Calculated properties

RhSn₂ (space group I4/mcm), at the lattice parameters of CoSn₂
functional: r2SCAN
phonon-limited basal-plane resistivity at 300 K: 8.531 μΩ cm
phonon-limited electrical resistivity ρ_c at 300 K: 18.10 μΩ cm
λ_e-ph: 0.303
electron mean free path (EMFP) at 300 K: 15.22 nm

NbPtAl₂ (space group P4/mmm)
functional: r2SCAN
lattice constant a: 2.918 Å
lattice parameter c: 7.298 Å
volumetric mass density: 9.141 g cm⁻³
mean NN distance: 2.699 Å
shortest Nb nearest-neighbour distance: 2.874 Å
longest Nb bond length in the first coordination shell: 2.918 Å

BiTaO4 (space group I41/amd)
functional: HSE06
mean atomic volume: 15.7 Å^3/atom
observed: BiTaO4 (Pnna): volume = 13.72 Å³/atom (diffraction)

Al₅P₂As₃ (space group I4̄m2), under an applied pressure of 6 GPa
functional: r²SCAN+D4
frequency of the lowest Γ-point optical mode (negative values denote imaginary frequencies): 78.46 cm-1
⟨ε_∞⟩: 7.706
orientationally averaged refractive index in the long-wavelength limit: 2.776

stannite Cu₂CoGeSe₄, at the lattice parameters of Cu₂CoSnSe₄
functional: r2SCAN
computed electronic band gap: 0.00 eV

Mg₂CdZn₃Se₆ (space group P3m1)
functional: r2SCAN
computed electronic band gap: 1.85 eV

Zr₆Zn₂P (space group P6̄2m)
functional: r²SCAN+D3(BJ)
mean atomic volume: 19.5 Å^3/atom

BaCuZnIn (space group R3m)
functional: PBEsol
frequency of the lowest Γ-point optical mode (negative values denote imaginary frequencies): 63.41 cm-1

chalcopyrite ZnSiN₂
functional: WC
electron effective mass: 0.37 m0

MgSn₂S₃ (space group I4/mmm)
functional: r2SCAN
electron effective mass: 0.35 m0

Al4PAs3 (space group C2/m)
functional: PET-OMat-S (machine-learned potential)
mean atomic volume: 18.0 Å^3/atom

Mg₄VSbAs₆ (space group Cm)
functional: r2SCAN
remark: without LO-TO splitting
highest optical phonon frequency at Γ: 345 cm-1

TiRuRhSn (space group F4̄3m)
functional: HSE06
density of states within about 0.2 eV of the Fermi energy: 0.881 states/eV per atom
mean Fermi velocity ⟨v_F⟩: 2.491 10⁵ m/s

Na₂BiOF₅ (space group I4mm)
functional: HSE06
computed electronic band gap: 3.80 eV

Ti₂Mo₂S₅Te₃ (space group P3m1), +0.75% [11̄00] uniaxial strain
functional: optB86b-vdW
density of states within about 0.4 eV of the Fermi energy: 0.474 states/eV per atom

K3Ta2NbO9 (space group Cmmm)
functional: HSE06
computed electronic band gap: 3.29 eV